Computed values

rhombohedral PSi [R$\bar{3}$m, No. 166] (at a pressure of 3 GPa) was studied in LDA, where its volume per atom equals 18 A^3/atom. Experiment gives PSi (Cmc21) at ambient pressure a volume of 20.64 Å³/atom (293 K, diffraction).

Within r2SCAN, cubic F$_6$Rb$_2$Se [Fm$\bar{3}$m, No. 225] is found to have a lowest optical-branch frequency at the BZ center (negative for an imaginary mode) of 63.51 cm^-1.

cubic IrMo$_3$ [Pm$\bar{3}$n, No. 223] (at a pressure of 2.5 GPa) was studied in HSEsol, where its lowest optical-branch frequency at the BZ center (negative for an imaginary mode) equals 84.73 cm^-1.

trigonal Au$_2$Pt$_3$ [P$\bar{3}$m1, No. 164] was studied in WC, where its DOS within ~0.2 eV of E$_F$ equals 1.010 states/eV per atom.

monoclinic MgN$_2$Sn [Cm, No. 8] was studied in HSE06, where its calculated band gap equals 1.7 eV. As measured, MgN2Sn (alloy, Fm-3m) has a band gap of 2.3 eV.

Within r2SCAN, orthorhombic BaCa$_2$O$_4$Zn [Cmmm, No. 65] is found to have a volume per atom of 14 A^3/atom.

tetragonal OScTi [P4/nmm, No. 129] was studied in rVV10, where its lowest optical-branch frequency at the BZ center (negative for an imaginary mode) equals 174.3 cm^-1.

monoclinic AgTe$_2$Y [P2/m, No. 10] was studied in PBEsol, where its lowest optical-branch frequency at the BZ center (negative for an imaginary mode) equals 33.61 cm^-1.

Within HSE06, cristobalite-type NOP [I2$_1$2$_1$2$_1$, No. 24] is found to have a calculated band gap of 6.9 eV.

Within GW (G₀W₀@r²SCAN), Li3BrICl [Cc] (-0.75% biaxial strain in the (100) plane) is found to have a calculated band gap of 7.0 eV.

tetragonal Cl$_2$Cs$_2$K$_2$O [I4/mmm, No. 139] was studied in SCAN, where its enthalpy of formation equals -1.8 eV atom⁻¹.

Within r²SCAN+SOC, hexagonal AlCuHfNi [P6$_3$mc, No. 186] is found to have a volume per atom of 15 A^3/atom.

Within r2SCAN, orthorhombic Na$_2$O [Pnma, No. 62] is found to have a volume per atom of 13 A^3/atom. When Na2O (Fm-3m) is measured, the volume is 14.25 Å³/atom (diffraction).

trigonal Al$_2$InN$_3$ [P$\bar{3}$m1, No. 164] (under uniaxial strain of +1% in the [1$\bar{1}$00] direction) was studied in AM05, where its calculated direct band gap equals 2.793 eV.

orthorhombic Ba$_2$GaIn$_2$Si$_5$ [Amm2, No. 38] was studied in PET-OMat-S (machine-learned potential), where its Hill shear modulus equals 20.78 GPa, its E$_{Hill}$ equals 54.98 GPa, its highest Γ-point phonon frequency of the simulation cell equals 262.9 cm^-1, its alloy formation enthalpy from the I4mm parent compounds BaGa$_3$In and BaSi$_3$In equals 14.73 meV/atom, its Hill-averaged Poisson ratio equals 0.323 and its longitudinal acoustic velocity (polycrystalline average) equals 4.014 km s⁻¹.

tetragonal Ir$_2$NiPt [I$\bar{4}$m2, No. 119] was studied in PET-OMat-S (machine-learned potential) (remark: without LO-TO splitting), where its highest Γ-point phonon frequency equals 219 cm^-1.

NiCuIn4 [I422] was studied in r2SCAN, where its enthalpy of formation equals -0.1 eV atom⁻¹.

SrGeP2O8 [C2/m] was studied in mBEEF, where its enthalpy of formation equals -2.7 eV atom⁻¹.

hcp Au was studied in HSE12s, where its DOS within ~0.2 eV of E$_F$ equals 0.243 states/eV per atom and its average v$_F$ equals 15.75 10⁵ m/s.

Within r²SCAN+D3(BJ), monoclinic AsS$_2$ [C2/m, No. 12] is found to have a volume per atom of 21 A^3/atom.

trigonal CaClNSr [P$\bar{3}$m1, No. 164] was studied in PBEsol, where its electron effective mass equals 0.75 m_e.

cubic Sc$_3$Zr [Pm$\bar{3}$m, No. 221] was studied in LDA (remark: doubtful), where its average v$_F$ equals 2.225 10⁵ m/s.

Within HSE06, TiRhAg2Al8 [P422] (on the lattice of TiRhCu2Al8) is found to have a DOS within ~0.4 eV of E$_F$ of 0.363 states/eV per atom.

K2Na2PbO4 [C2/m] was studied in r2SCAN, where its volume per atom equals 17 A^3/atom.

Within r2SCAN, delafossite CuO$_2$Sc [R$\bar{3}$m, No. 166] (under uniaxial strain of -1.2% in the [0001] direction) is found to have a lowest optical-branch frequency at the BZ center (negative for an imaginary mode) of 130.4 cm^-1, a Tr(κ$_L$)/3 at 300 K of 24.89 W m-1 K-1, a κ$_{lat}$ ⊥ c at 300 K of 21.93 W m-1 K-1, a c-axis component of the lattice thermal conductivity tensor at 300 K of 30.79 W m-1 K-1 and an isotopically pure lattice thermal conductivity κ$_{pure}$ at 300 K, averaged over x, y and z of 25.55 W m-1 K-1.

Within WC, KLiMgTe2 [I-4m2] is found to have an enthalpy of formation of -1.0 eV atom⁻¹.

Sc2HfIr2 [P-3m1] (+2.25% uniaxial strain along [11-20]) was studied in LAK, where its DOS within ~0.2 eV of E$_F$ equals 0.582 states/eV per atom.

Within PBEsol, tetragonal AlGaK$_2$Te$_4$ [I$\bar{4}$2m, No. 121] is found to have an electron effective mass of 0.29 m_e.

Within SevenNet-0 (machine-learned potential), tetragonal HfN$_3$NbTi [I4mm, No. 107] (at a pressure of 3 GPa) is found to have a volume per atom of 11 A^3/atom.

tetragonal MgZnZr [P4/nmm, No. 129] (+3.6% biaxial strain parallel to (001), zero out-of-plane strain) was studied in PET-MAD-S 1.6 (machine-learned potential) (remark: doubtful: it relaxed to a cell whose proportions differ from the given one's by over 8%), where its lowest optical-branch frequency at the BZ center (negative for an imaginary mode) equals 81.00 cm^-1.

Within HSE06, HfPtPd2 [P4/mmm] is found to have a lowest optical-branch frequency at the BZ center (negative for an imaginary mode) of 102.7 cm^-1.

Within HSE06, Ruddlesden-Popper Ba$_2$O$_4$Sn [I4/mmm, No. 139] (under uniaxial strain of +1.5% in the [100] direction) is found to have a calculated direct band gap of 4.647 eV.